MACE-MPA-0 (machine-learned potential) gives tetragonal TiNiAl₂ (I4/mmm, No. 139) an average volume per atom of 13.8 Å³/atom. When MoS1.5Se0.5 (alloy, P63/mmc) is measured, the optical gap is 1.79 eV (1 layer, photoluminescence). GW (G0W0@PBE) predicts that trigonal ordered MoS₁.₅Se₀.₅ (P3m1, No. 156) has a calculated bandgap of 1.13 eV. WC predicts that hexagonal ordered Cd₀.₅Zn₀.₅S (P6₃mc, No. 186) (+2% (101̄0) biaxial strain) has an orientationally averaged effective hole mass (harmonic average) of 0.364 mₑ, a ΔE vs. the undeformed cell of 5.556 meV/atom and a mean biaxial stress (tension positive) of 2.135 GPa. Measurements on Si0.5Ge0.5 (diamond-type random alloy, Fd-3m) find a highest zone-centre phonon of 490 cm⁻¹ (film, 300 K, Raman scattering). LDA gives zinc-blende Si₀.₅Ge₀.₅ (F4̄3m, No. 216) (pressure: 1 GPa) (remark: without LO-TO splitting) a top zone-centre optical mode of 417 cm-1. In experiments on Sr2CaMoO6 (P21/c), the volume is 13.79 Å³/atom (diffraction). GGA-PBEsol gives cubic Sr₂CaMoO₆ (Fm3̄m, No. 225) an average volume per atom of 13.9 Å³/atom. GGA-PBE gives tetragonal BaSrZr₂O₆ (P4/mmm, No. 123) a calculated bandgap of 3.30 eV. GGA-PBE predicts that orthorhombic Fe₃Co₅B₄ (Amm2, No. 38) (uniaxially strained by +2% along [010]) has an average volume per atom of 8.9 Å³/atom. TPSS gives orthorhombic Pb₂CdAs₂ (Cmc2₁, No. 36) an orientationally averaged effective hole mass (harmonic average) of 0.266 mₑ. LDA gives hexagonal Cr₄GaAlC₂ (P6̄m2, No. 187) a calculated bandgap of 0.00 eV. r²SCAN gives monoclinic ordered Sn₀.₃₁₂₅Ge₀.₀₆₂₅Si₀.₆₂₅ (P2, No. 3) (+1% (100) biaxial strain) an average volume per atom of 24.7 Å³/atom. GGA-PBE gives cubic PbGe (F4̄3m, No. 216) (pressure: 4.5 GPa) a density ρ of 7.715 g/cm³, a ⟨dNN⟩ of 2.694 Å and a minimum distance from Pb to any other atom of 2.694 Å. GGA-PBEsol predicts that trigonal ZrTaWC₃ (P3̄m1, No. 164) (uniaxially strained by -1.6% along [11̄00]) has a unit-cell edge length a of 3.129 Å, a lattice constant c of 15.57 Å, a density ρ of 12.26 g/cm³, a ⟨dNN⟩ of 2.207 Å, a shortest Ta–neighbor distance in the first coordination shell of 2.210 Å and a maximum distance from Ta to its first-shell neighbors of 2.230 Å. r²SCAN gives tetragonal Cd₆RuPtC₂ (P4/mmm, No. 123) a density of states N(E) averaged over approximately EF ± 0.2 eV of 0.435 states/eV per atom, a spin polarization ratio near the Fermi energy of -26.96 % and a largest atomic spin magnetic moment of 1.451 μB. LDA gives hexagonal SnZnS₂ (P6̄m2, No. 187) an orientationally averaged effective hole mass (harmonic average) of 1.168 mₑ. When unstrained SnCu (P63/mmc) is measured, the volume is 19.33 Å³/atom (diffraction). r²SCAN predicts that NiAs-type SnCu (uniaxially strained by +1% along [0001]) has an average volume per atom of 18.7 Å³/atom. PET-OMat-S (machine-learned potential) gives MnFe2Co3 (Cmmm) an average volume per atom of 11.7 Å³/atom.